Computed values

According to GGA-PBEsol, Nᵢ⁰ in hexagonal Pd₆InSb (P6̄m2, no. 187) (24-atom cell, from the pure elements) has an E_f of 2.57 eV. At the HSE03 level, V_Zr⁰ in monoclinic ZrTiN (C2/m, no. 12) (36-atom cell) shows a density of electronic states g(E) within roughly 0.4 eV on either side of the Fermi level of 0.547 states/eV per atom. At the MACE-MPA-0 (machine-learned potential) level, trigonal MgBeZn₂Te₄ (P3m1, no. 156) shows a wavenumber of the lowest-lying optical phonon at the Brillouin zone centre (negative if imaginary) of 32.90 cm⁻¹. At the HSE level, orthorhombic MgAg₂SnTe₂Se₂ (Fmm2, no. 42) shows a mean nearest-neighbour (NN) distance of selenium for a coordination number of 4 of 2.635 angstrom. At the TM level, P substituting for Sn (site 1 of 2) in CsRbMgSn (Amm2) (1 in 8) (remark: doubtful: it includes the strain energy of another functional's geometry) shows an energy of substitution of -0.45 eV. At the PET-OMat-S (machine-learned potential) level, the (100) facet of tetragonal Ir₂NiO₆ (P4₂/mnm, no. 136) (4.4 Å film) shows a surface energy per unit area of 1.55 J m⁻². At the TM level, hexagonal BN (P6̄m2, no. 187) shows a computed width of the largest electronic gap close to EF of 4.431 eV and a computed HOMO-LUMO energy gap ΔEHL of 4.431 eV. When it is measured, the optical gap is 6.04 eV (deep-UV cryogenic micro-photoluminescence of the exciton). At the GGA-PBEsol level, the (010) facet of triclinic Ti₂Ta₄Nb (P1̄, no. 2) (12.2 Å film) shows a work function φ of 4.12 eV. According to GGA-PBEsol, Ba2Ag5BiS6 (C2/m) has a computed width of the largest electronic gap close to EF of 1.096 eV and a computed HOMO-LUMO energy gap ΔEHL of 1.096 eV. At the r2SCAN+D3(BJ) level, Sb substituting for Se (site 1 of 5) in Mg2Cd4SSe5 (Pm) (1 in 10) shows a net spin magnetisation per cell of 1 μ_B and a largest local magnetic moment (spin contribution) of 0.339 μ_B. At the PET-OMat-S+D3(BJ) (machine-learned potential) level, V_Ag⁰ (site 1 of 2) in rhombohedral NaAg₂SbBr₆ (R3, no. 146) (30-atom cell, from the pure elements) shows an E_f of 0.55 eV. According to r2SCAN+D3(BJ), F substituting for S (next to 3 Ta) in HfTaS2Te2 (P3m1) (1 in 8) (remark: doubtful: a reported test of magnetic order or of stability may not show what is said of it) has an average of the 3 shortest interatomic distances from the doping site of 2.561 angstrom. According to PET-OMat-S (machine-learned potential), Au_Co in tetragonal CaCoSb₂ (P4/nmm, no. 129) (1 in 8) has an energy of substitution of 0.10 eV. According to LDA, tetragonal LaNiGe₃ (I4mm, no. 107) (remark: doubtful: it includes the strain energy of another functional's geometry) has a formation enthalpy of -0.68 eV atom⁻¹. At the GGA-PBEsol level, Ti2PtSi2 (P4/mbm) shows a density of electronic states g(E) within roughly 0.4 eV on either side of the Fermi level of 0.604 states/eV per atom, a GH of 105.3 GPa, an aggregate Young's modulus Y (VRH) of 265.1 GPa, a C11 of 343.3 GPa, a C12 of 131.9 GPa and a C13 of 125.6 GPa. According to HSE, the (010) facet of monoclinic Ca₅MgS₆ (C2/m, no. 12) (11.8 Å film) has an electron affinity χ of 1.60 eV. According to GGA-PBEsol, a (100) surface slab of HfPd₂Au₆ (about 12 Å thick (on the ordered crystal's own axes), with Cu for the outermost Au) has a density of electronic states g(E) within roughly 0.2 eV on either side of the Fermi level of 0.418 states/eV per atom. At the r²SCAN level, the (112̄0) facet of trigonal RbGeSbBr₆ (P312, no. 149) (10.8 Å film) shows a computed minimum direct band gap of 2.519 eV. At the r²SCAN level, Au2Ag7Ga2 (C2/m) shows a density of electronic states g(E) within roughly 0.4 eV on either side of the Fermi level of 0.261 states/eV per atom. At the GGA-PBEsol level, V_Ni⁰ (12-fold site) in trigonal Zr₃Ni₄Si₂ (P31m, no. 157) (27-atom cell, from the pure elements) shows an E_f of 2.53 eV. At the LDA+SOC level, tetragonal RuSn₂ (I4/mcm, no. 140) shows a formation enthalpy of -0.19 eV atom⁻¹. At the HSE03 level, the (010) facet of monoclinic La₂PtSi₂ (C2/m, no. 12) (4.3 Å film) shows a density of electronic states g(E) within roughly 0.2 eV on either side of the Fermi level of 0.652 states/eV per atom. According to GGA-PBEsol, Li3OsO4 (C2/m) (remark: not the ground state) has a wavenumber of the lowest-lying optical phonon at the Brillouin zone centre (negative if imaginary) of 198.8 cm⁻¹. According to HISS, V_Ba⁰ in tetragonal Ba₄BiP (P4/mmm, no. 123) (24-atom cell) has a density of electronic states g(E) within roughly 0.4 eV on either side of the Fermi level of 0.479 states/eV per atom.